Simulation summary

pyrite-type SnO2 in Pa-3, No. 205, Pd_Sn, 1 out of 8 by DFT-HSE06 -> calculated widest gap in the density of states around EF 3.146 eV, calculated HOMO-LUMO gap 3.146 eV [experiment: undoped SnO2 (rutile, P42/mnm): band gap 3.8 eV (powder, UV-vis-NIR diffuse reflectance)]